compound  symmetry  system  measured  functional  mean atomic volume [Å³ per atom]
stannite Cu2MnSnSe4  -  +1% biaxial strain in the (001) plane  -  r²SCAN  23.8
In2Ga2P3As  Cmm2  -  -  MS1  23.8
VFe4AlSi2  R-3m  -1.5% biaxial strain in the (10-10) plane  -  HSE06  10.3
CsRbCd2P2  P4mm  -0.8% biaxial strain in the (001) plane  -  PBEsol0+SOC  27.5
LuScIn4S8  C2/m  -  -  r2SCAN+SOC  23.9
Hf4SnPbAs6  I-42m  +1.6% biaxial strain in the (100) plane  -  HSE06  20.9
AgGaS2  P3m1  -  AgGaS2 (I-42d): volume = 21.15 Å³/atom (diffraction)  r²SCAN  18.9
NbAu  P4/mmm  -  -  PBEsol  17.0
In6NP4As  R3  -  -  PBEsol  23.7
BaLaSi2Ge2  P-3m1  -  -  PET-OMat-S (machine-learned potential)  25.1
LiCa2SbO  P4/mmm  -  -  MACE-MPA-0 (machine-learned potential)  20.2
Ca3Zn3BiSb2H3  R3  -  -  r²SCAN  20.0